[PBE+D3(BJ)] HfZrS4 (C2/m): unit cell dimension a = 13.07 Å, lattice parameter b = 3.617 Å, c-axis length = 12.52 Å, crystallographic density D_x = 5.087 g/cm³, ⟨d_NN⟩ = 2.541 Å, lattice angle β of the conventional cell = 118.6 °
[PBE] LiCoAs (#129), (100) facet, 3.8 Å thick: surface formation energy = 1.07 J/m2
[PBE] Pd2SnGe (#31) (remark: doubtful: it includes the strain energy of another functional's geometry): ΔH_f = -0.45 eV atom⁻¹
[PBEsol] Ga4As3P (#215), Si atom occupying a P lattice site, 1 in every 4 substituted: unit cell dimension a = 5.613 Å, avg. dopant–NN distance (4 neighbors) = 2.384 Å, relative change in volume per atom = 0.476 %
[SevenNet-0 (machine-learned potential)] Ga2AlAsSb2 (#119), (100) facet, 10.7 Å thick: surface formation energy = 0.03 J/m2
[RPBE] WC-type vanadium mononitride, (11-20) facet, 8.2 Å thick (remark: doubtful: it includes the strain energy of another functional's geometry): surface formation energy = 2.99 J/m2
[r2SCAN] Y2Sc3AlN6 (#12), (010) facet, 14.6 Å thick: surface formation energy = 2.42 J/m2
[BLYP+D3(BJ)] β-silicon nitride, S atom occupying a N lattice site (site 1 of 2), 1 in every 24 substituted: total spin magnetic moment of the cell = 1 μB, highest spin moment of any atom = 0.154 μB
[PBE] TiTaO4 (#109), (110) facet, 7.1 Å thick: ⟨d_NN⟩ = 1.912 Å, z_max − z_min of the slab's atomic positions = 6.756 Å, minimum distance between any two atoms = 1.848 Å
[SCAN] hexagonal nickel nitride, neutral interstitial N, 24-atom simulation cell: DOS near E_F (about ±0.4 eV) = 0.561 states/eV per atom
[r2SCAN] orthorhombic palladium disulfide, freestanding sheet, 2 ML: computed smallest valence-to-conduction band gap at the same k-point = 1.473 eV
[PBE] TiNb2Mo2N5 (#156), neutral Ti-on-Mo antisite (site 1 of 2), 40-atom simulation cell: DOS near E_F (about ±0.4 eV) = 0.321 states/eV per atom
[PBE+D3(BJ)] BiSbSeTe2 (#160), freestanding sheet, 3 ML: cleavage energy = 0.45 J/m2
[PBE] chalcopyrite cadmium germanium arsenide (#122), (110) facet, 16.8 Å thick: EA = 4.35 eV
[PBE+D3(BJ)] WMoS2Se2 (Cm), sheet, 2 layers (remark: doubtful): ionization potential (IP) = 5.14 eV
[LDA] Ga2NP (#156), Ge atom occupying a P lattice site, 1 in every 9 substituted: DOS near E_F (about ±0.4 eV) = 0.115 states/eV per atom
[PBE0] potassium bismuth sulfide (#166): computed VBM–CBM gap = 2.85 eV [experiment: band gap 1.55 eV (powder, diffuse reflectance)]
[PBEsol] germanium monotelluride, freestanding sheet: ionization potential (IP) = 4.06 eV
[PBEsol+D3(BJ)] berndtite (tin(IV) sulfide) (#164), freestanding sheet, 2 ML: ionization potential (IP) = 6.65 eV [experiment: SnS2 (P-3m1): ionisation energy 6.44 eV (single crystal, 300 K, slight surface contamination, possible band bending, XPS)]
[r2SCAN] Zr5Ge3 (#193), Sn atom occupying a Ge lattice site, x_Sn = 16.7%: DOS near E_F (about ±0.4 eV) = 0.483 states/eV per atom
[LDA] wurtzite indium(III) antimonide, (11-20) facet, 7.0 Å thick (remark: doubtful: it includes the strain energy of another functional's geometry): surface formation energy = 0.50 J/m2
[PBE+D3(BJ)] ScSbSeTe2 (#160), freestanding sheet, 3 ML: cleavage energy = 0.81 J/m2
[PBEsol] HfZrN2 (P-6m2): ΔH_f = -1.94 eV atom⁻¹
[PBEsol] GaLuO3 (#161): shear modulus (VRH average) = 71.38 GPa, VRH-averaged elastic modulus E = 186.4 GPa, c11 = 315.1 GPa, c12 = 167.2 GPa, c13 = 93.13 GPa, c33 = 185.9 GPa
[r2SCAN] SnPt2Se6 (#148): DOS near E_F (about ±0.4 eV) = 0.129 states/eV per atom
[PBEsol] Pb8Se3STe4 (#139): Debye temperature from elastic wave velocities = 193.9 K
[LDA] Mg6SnAs (#38), neutral Mg vacancy defect (next to 10 Mg and 2 Sn), 32-atom simulation cell: DOS near E_F (about ±0.4 eV) = 0.358 states/eV per atom
[r2SCAN+D3(BJ)] HfZrTi2Se8 (#156): unit cell dimension a = 3.663 Å, c-axis length = 24.34 Å
[rev-vdW-DF2] SnHfO3 (R-3), sheet, 1 layer (remark: doubtful): effective mass of electrons = 1.35 m₀
[LDA] titanium monosilicide, slab model of the (100) surface, ≈7 Å thick, Ti → Hf substitution at the outermost Ti sites: DOS near E_F (about ±0.2 eV) = 0.517 states/eV per atom
[PBEsol] Sn3SeTe2 (#164), As atom occupying a Se lattice site, biaxially strained by -0.75% in the (0001) plane ({111} in cubic notation), substituted fraction 1/4: substitutional energy = 0.80 eV
[PBEsol] HfSnSe4 (#88), (001) facet, 10.3 Å thick: workfunction = 5.70 eV